Simulation summary

Calculations on ordered Ba0.5Sr0.5O (R-3m) ((0001) in-plane biaxial strain of -1.5%) with GGA-PBE yield a volume of 19.4 Å³/atom.
With RPBE, we obtain for zinc-blende CdSe (F-43m) a volume of 31.2 Å³/atom. When CdSe (P63mc) is measured, the volume is 28.05 Å³/atom (diffraction).